First-principles data

crystal; space group; system; theory; remark; formation energy [eV/atom]; measured
Ag8Sn3; C2/m; -; LDA; doubtful: it includes the strain energy of another functional's geometry; 0.00; -
Rh4Sb4SeS3; R3; -; LDA; doubtful: it includes the strain energy of another functional's geometry; -0.67; -
V2CrMo; P4/mmm; -; MACE-MPA-0 (machine-learned potential); -; -0.06; -
BaMgAsH; P4/nmm; -; r²SCAN; -; -0.99; -
Ta3Mo4; I4mm; -; PET-OMat-S (machine-learned potential); -; -0.13; -
Rb4NaLiB2P4; Cm; -; GGA-PBEsol; -; -0.37; -
Rh2Cu; P2/m; -; GGA-PBEsol; -; 0.10; -
V2Ru; P-3m1; -; r2SCAN+rVV10; -; -0.37; -
Ni4SiGe; Pmn21; -; LDA; doubtful: it includes the strain energy of another functional's geometry; -0.49; -
PdPt2Al4; C2/m; -; r²SCAN; doubtful: it includes the strain energy of another functional's geometry; -0.74; -
thortveitite (Sc2Si2O7); C2/m; -; HSE06; doubtful: it includes the strain energy of another functional's geometry; -3.38; -
ZrRh8; I4/mmm; -; LDA; doubtful: it includes the strain energy of another functional's geometry; -0.23; -
SnSeTe; P21/m; -; rev-vdW-DF2; -; -0.23; -
Ba2Au2STeF2; P4mm; -; HSE06; -; -2.02; -
C10H10AuN2S8; P-1; -; r2SCAN+D3(BJ); -; -0.03; -
CuSnSb; P3m1; -; r2SCAN-L; -; 0.11; -
Rh6PdCu; C2; -; r²SCAN; -; 0.06; -
As3SeS2Cl3; P1; P1 order with 33% unlike pairs; LDA; doubtful: it includes the strain energy of another functional's geometry; -0.53; -
InGa2Sb3; Imm2; -; r²SCAN; -; -0.23; -
hexagonal TaB2; -; -; rSCAN; doubtful: it includes the strain energy of another functional's geometry; -0.69; formation enthalpy = -209.3 kJ/mol (298 K)
Ba4Pd4Li3AuZn4; R3m; -; PET-OMat-S (machine-learned potential); -; -0.46; -
In2Ga3AlAs6; P1; -; PET-OMat-S (machine-learned potential); -; -0.31; -
SrMg2Cu; Cmcm; -; BEEF-vdW; -; -0.13; -
MgLi5Mn3Ni3; Imm2; -; HSE06; -; 0.13; -
C8H9NO; P-1; -; SevenNet-0 (machine-learned potential); doubtful: it includes the strain energy of another functional's geometry; -0.26; -
AuCu5P; P4/mmm; -; PET-OMat-S (machine-learned potential); -; -0.04; -
IrCo3Ag; R3m; -; SevenNet-l3i5 (machine-learned potential); -; 0.19; -
Rh2Ga2Ge; P-3m1; -; r²SCAN; -; -0.51; -
Sn2S3; R-3m; -; rVV10; -; -0.49; Sn2S3 (Pnma): formation enthalpy = -254.5 kJ/mol (powder, 298 K, Knudsen effusion mass loss)
C7F9N; Fdd2; -; vdW-DF-cx; doubtful: it includes the strain energy of another functional's geometry; -1.08; -
Cd3PbSe4; Pm-3m; -; r²SCAN; -; -0.61; -
AgGa6Sn; P4/mmm; -; PET-MAD-S 1.6 (machine-learned potential); -; 0.15; -